First-principles data

calcite-type indium borate | r2SCAN meta-GGA | enthalpy of formation -2.29 eV atom⁻¹
CsNaSe (P4/nmm) | DFT (PBE) | enthalpy of formation -1.11 eV atom⁻¹
LuTaTc2 (P4/mmm) | r2SCAN meta-GGA | volume 17.3 A^3/atom
LiBa2InS4 (Ama2) | r2SCAN+rVV10 | net magnetization 0.00 Bohr magnetons per atom
Cs2CrVF6 (I4/mmm) | r2SCAN+U | volumetric mass density 4.92 g/cm³ | energy relative to competing phases 35 meV/atom
PtF2 (platinum difluoride) (Pbca) | r2SCAN meta-GGA | B_0 113 GPa
KSbSe2 (C2/c) | DD-r2SCANH with spin-orbit coupling | DD-r²SCANH direct–fundamental gap difference E_g,dir − E_g 0.06 eV
CaO2 (C2/c) | DD-r2SCANH | DD-r²SCANH direct–fundamental gap difference E_g,dir − E_g 0.02 eV
C40 chromium disilicide (P6222) | DFT (PBE) | enthalpy of formation -0.36 eV atom⁻¹ [experiment: formation enthalpy -77.3 kJ/mol (298 K)]
CsLaHgTe3 (Cmcm) | HSE06 hybrid DFT | theoretical VBM–CBM gap 1.83 eV
RbTlPbS2 (P21/m) | HSE06 hybrid DFT | theoretical VBM–CBM gap 1.43 eV
Hg2GeSe4 (I-4) | r2SCAN meta-GGA | volume 27.2 A^3/atom [experiment: volume 25.87 Å³/atom (150 K, diffraction)]
LiTiO2 (I41/a) | r2SCAN+U | largest atom-resolved magnetic moment 0.64 μ_B | μ_0M 0.00 T | energetic preference for ferromagnetism over the lowest-lying alternative ordering -21 meV per magnetic atom
ThCr2Si2 (I4/mmm) | DFT (PBE) | volume 17.4 A^3/atom
Hf6Co23 (Fm-3m) | r2SCAN meta-GGA (remark: the magnetic order is undecided) | largest atom-resolved magnetic moment 2.15 μ_B | μ_0M 1.05 T | Fermi-level spin polarization magnitude 29 % [experiment: saturation moment per atom 0.523 μB (Th6Mn23 type)]
beta-boron oxide | HSE06 hybrid DFT | theoretical VBM–CBM gap 10.64 eV [experiment: B2O3 (phase not stated): band gap 9.0 eV]
Na2Mg3C6Cl8 (P-3m1) | r2SCAN+rVV10 | volume 18.6 A^3/atom
AgBiPo2 (Pnma) | r2SCAN+rVV10 | volumetric mass density 9.78 g/cm³ | energy relative to competing phases 63 meV/atom | energy of cohesion 2.69 eV atom⁻¹
LiLa(CO3)2 (C2/c) | r2SCAN+rVV10 | B_0 102 GPa
LaZnAl3 (I4mm) | r2SCAN meta-GGA | G-modulus 53 GPa | modulus of elasticity 129 GPa
Th2SbTe (R-3m) | r2SCAN meta-GGA | G-modulus 26 GPa | modulus of elasticity 71 GPa
LiAgCr2S4 (Cm) | r2SCAN meta-GGA | volume 17.1 A^3/atom
RuO(SeO3) (C2/m) | HSE06+D3 | net magnetization 0.00 Bohr magnetons per atom
YbTaO4 (C2/c) | the free ion's multiplets | theoretical free-ion effective moment per f ion at 300 K 4.5 μ_B
ZrCu4Zn (F-43m) | r2SCAN meta-GGA | B_0 148 GPa
Sc4Ru7Ge2As4 (Fmm2) | r2SCAN meta-GGA | volumetric mass density 8.32 g/cm³ | energy relative to competing phases 14 meV/atom | energy of cohesion 5.49 eV atom⁻¹ | D(E_F) 0.19 per eV per atom
CrSbF8 (C2/c) | r2SCAN+U | volumetric mass density 3.14 g/cm³ | energy relative to competing phases 29 meV/atom
KBi2 (P63/mmc) | r2SCAN meta-GGA | volume 36.1 A^3/atom
MgPt3 (Pm-3m) | DFT (PBE) | B_0 185 GPa
CoMo4O6(OH)2 (C2) | r2SCAN+U | enthalpy of formation -1.61 eV atom⁻¹
Cs2NaGdCl6 (Fm-3m) | r2SCAN+rVV10 | volume 30.6 A^3/atom
Ba(N3)2 (barium azide) (P21/m) | HSE06 hybrid DFT | theoretical VBM–CBM gap 5.09 eV